Computed values

Crystal; Space group; Case; Theory; Result; experimental value
TaMoBeB; Amm2, No. 38; -; DFT (r2SCAN); ρel-ph (T = 300 K, lowest-resistivity direction) 15.88 micro-ohm cm; -
Ti5O2; C2/m, No. 12; spin-orbit: if heavy; DFT (r2SCAN); "ρel-ph (T = 300 K, lowest-resistivity direction) 29.31 micro-ohm cm; resistivity anisotropy ρ_max/ρ_min 3.77; phonon-limited resistivity at 77 K from the Ziman formula (r2SCAN, including any spin-orbit correction) 4.10 micro-ohm cm; Drude relaxation time at 300 K (r2SCAN, with any spin-orbit correction) 13.2 fs; unscreened free-carrier plasma energy (r2SCAN meta-GGA, any SOC correction included) 2.77 eV; r2SCAN resistivity of a square wire of width 8 nm at 300 K, including any spin-orbit correction 39.1 micro-ohm cm"; -
WMo2MnB4; Imm2, No. 44; -; DFT-PBEsol; "ρel-ph (T = 300 K, lowest-resistivity direction) 16.83 micro-ohm cm; magnitude of the average transport spin polarization (electron–phonon scattering only) 0.00 %; maximum spin polarization of the phonon-limited current over all directions 0.00 %"; -
YCu4Si2; Cmmm, No. 65; -; DFT (r2SCAN); ρel-ph (T = 300 K, lowest-resistivity direction) 7.52 micro-ohm cm; -
La3Cu4Ga4; Immm, No. 71; -; DFT (r2SCAN); ρel-ph (T = 300 K, lowest-resistivity direction) 64.74 micro-ohm cm; -
SrPd4Si2; P42/mnm; -; DFT (r2SCAN); ρel-ph (T = 300 K, lowest-resistivity direction) 18.75 micro-ohm cm; -
Ti2V2Ni; I4/mmm, No. 139; -; DFT (r2SCAN); ρel-ph (T = 300 K, lowest-resistivity direction) 32.97 micro-ohm cm; -
Sr2Pd3Sn5; Ibam, No. 72; -; DFT (r2SCAN); ρel-ph (T = 300 K, lowest-resistivity direction) 34.76 micro-ohm cm; -
3R-CaGe2; R-3m, No. 166; -; DFT (r2SCAN); ρel-ph (T = 300 K, lowest-resistivity direction) 36.52 micro-ohm cm; -
TiP-type ZrAs; P63/mmc, No. 194; -; DFT-PBEsol; "ρel-ph (T = 300 K, lowest-resistivity direction) 27.51 micro-ohm cm; resistivity anisotropy ρ_max/ρ_min 1.47; phonon contribution to the electrical resistivity at 77 K (Ziman formula) 4.23 micro-ohm cm; phonon-limited temperature coefficient of resistivity α (300 K) 0.370 % per K; Drude transport lifetime τtr at T = 300 K 19.2 fs; Drude plasma frequency ωp from PBEsol 2.88 eV"; -
γ-MoC; P-6m2; -; DFT (r2SCAN); ρel-ph (T = 300 K, lowest-resistivity direction) 7.78 micro-ohm cm; -
CaAl2Ge2; P-3m1, No. 164; -; DFT-PBEsol; "ρel-ph (T = 300 K, lowest-resistivity direction) 45.00 micro-ohm cm; resistivity anisotropy ρ_max/ρ_min 1.94; phonon contribution to the electrical resistivity at 77 K (Ziman formula) 8.32 micro-ohm cm; phonon-limited temperature coefficient of resistivity α (300 K) 0.369 % per K; Drude transport lifetime τtr at T = 300 K 21.8 fs; Drude plasma frequency ωp from PBEsol 2.04 eV"; -
Li2NiGa; F-43m; -; DFT (r2SCAN); ρel-ph (T = 300 K, lowest-resistivity direction) 8.24 micro-ohm cm; -
Ba4Ga3Si; Pmm2, No. 25; -; DFT (r2SCAN); ρel-ph (T = 300 K, lowest-resistivity direction) 153.71 micro-ohm cm; -
Ti5Ge2C3; R-3m, No. 166; -; DFT-PBEsol; "ρel-ph (T = 300 K, lowest-resistivity direction) 11.85 micro-ohm cm; resistivity anisotropy ρ_max/ρ_min 3.97; phonon contribution to the electrical resistivity at 77 K (Ziman formula) 1.91 micro-ohm cm; phonon-limited temperature coefficient of resistivity α (300 K) 0.412 % per K; Drude transport lifetime τtr at T = 300 K 20.5 fs; Drude plasma frequency ωp from PBEsol 3.89 eV"; -
HoPtSi; Pnma; -; DFT-PBEsol; "ρel-ph (T = 300 K, lowest-resistivity direction) 23.01 micro-ohm cm; resistivity anisotropy ρ_max/ρ_min 2.15; phonon contribution to the electrical resistivity at 77 K (Ziman formula) 6.21 micro-ohm cm; phonon-limited temperature coefficient of resistivity α (300 K) 0.358 % per K; Drude transport lifetime τtr at T = 300 K 8.6 fs; Drude plasma frequency ωp from PBEsol 4.07 eV"; -
CrB-type ZrSi; -; -; DFT (r2SCAN); ρel-ph (T = 300 K, lowest-resistivity direction) 11.42 micro-ohm cm; -
Ti4NbC4; I4/m, No. 87; -; DFT (r2SCAN); ρel-ph (T = 300 K, lowest-resistivity direction) 28.18 micro-ohm cm; -
CaRuSi2; P21/m, No. 11; -; DFT (r2SCAN); ρel-ph (T = 300 K, lowest-resistivity direction) 22.20 micro-ohm cm; -
Cu5GeP; P4/mmm, No. 123; -; DFT (r2SCAN); ρel-ph (T = 300 K, lowest-resistivity direction) 9.21 micro-ohm cm; -
Nb8InC4; C2/m; -; DFT (r2SCAN); ρel-ph (T = 300 K, lowest-resistivity direction) 43.10 micro-ohm cm; -
Mg4AuHg; Pmc21; -; DFT (r2SCAN); ρel-ph (T = 300 K, lowest-resistivity direction) 7.84 micro-ohm cm; -
ZrTa2C3; P-3m1, No. 164; -; DFT-PBEsol; "ρel-ph (T = 300 K, lowest-resistivity direction) 15.88 micro-ohm cm; resistivity anisotropy ρ_max/ρ_min 1.09; phonon contribution to the electrical resistivity at 77 K (Ziman formula) 1.97 micro-ohm cm; phonon-limited temperature coefficient of resistivity α (300 K) 0.437 % per K; Drude transport lifetime τtr at T = 300 K 7.4 fs; Drude plasma frequency ωp from PBEsol 6.29 eV"; -
B1 TaC; -; -; DFT-PBEsol; "ρel-ph (T = 300 K, lowest-resistivity direction) 14.77 micro-ohm cm; resistivity anisotropy ρ_max/ρ_min 1.00; phonon contribution to the electrical resistivity at 77 K (Ziman formula) 2.20 micro-ohm cm; phonon-limited temperature coefficient of resistivity α (300 K) 0.400 % per K; Drude transport lifetime τtr at T = 300 K 4.8 fs; Drude plasma frequency ωp from PBEsol 8.30 eV"; plasma energy 7.9 eV (fit to optical phase data)
Hf4SiC2; Cmcm, No. 63; -; DFT (r2SCAN); ρel-ph (T = 300 K, lowest-resistivity direction) 24.00 micro-ohm cm; -
Hf6C; R-3; -; DFT-PBEsol; "ρel-ph (T = 300 K, lowest-resistivity direction) 52.66 micro-ohm cm; resistivity anisotropy ρ_max/ρ_min 2.13; phonon contribution to the electrical resistivity at 77 K (Ziman formula) 15.03 micro-ohm cm; phonon-limited temperature coefficient of resistivity α (300 K) 0.360 % per K; Drude transport lifetime τtr at T = 300 K 12.2 fs; Drude plasma frequency ωp from PBEsol 2.22 eV"; -
CoNiPt2; P4/mmm; -; DFT-PBEsol; "ρel-ph (T = 300 K, lowest-resistivity direction) 4.10 micro-ohm cm; average phonon-limited current spin polarization 70 %; magnitude of the average transport spin polarization (electron–phonon scattering only) 70 %; maximum spin polarization of the phonon-limited current over all directions 71 %"; -
C49 HfSi2; Cmcm; -; DFT-PBEsol; "ρel-ph (T = 300 K, lowest-resistivity direction) 11.56 micro-ohm cm; resistivity anisotropy ρ_max/ρ_min 2.99; phonon contribution to the electrical resistivity at 77 K (Ziman formula) 1.69 micro-ohm cm; phonon-limited temperature coefficient of resistivity α (300 K) 0.402 % per K; Drude transport lifetime τtr at T = 300 K 21.1 fs; Drude plasma frequency ωp from PBEsol 3.81 eV"; plasma energy 1.5 eV (Drude parameters from optical data collated by Nava et al.)
Ba3Ge2N2; P21/m, No. 11; -; DFT (r2SCAN); ρel-ph (T = 300 K, lowest-resistivity direction) 22.66 micro-ohm cm; -
Sr5Zn6; Cmmm; -; DFT (r2SCAN); ρel-ph (T = 300 K, lowest-resistivity direction) 27.60 micro-ohm cm; -
Sr2Pd2Au15; R-3m, No. 166; -; DFT (r2SCAN); ρel-ph (T = 300 K, lowest-resistivity direction) 8.83 micro-ohm cm; -
Cu2ZnMnTe4; I-42m, No. 121; -; DFT-PBEsol; "ρel-ph (T = 300 K, lowest-resistivity direction) 67.36 micro-ohm cm; average phonon-limited current spin polarization 100 %; magnitude of the average transport spin polarization (electron–phonon scattering only) 100 %; maximum spin polarization of the phonon-limited current over all directions 100 %"; -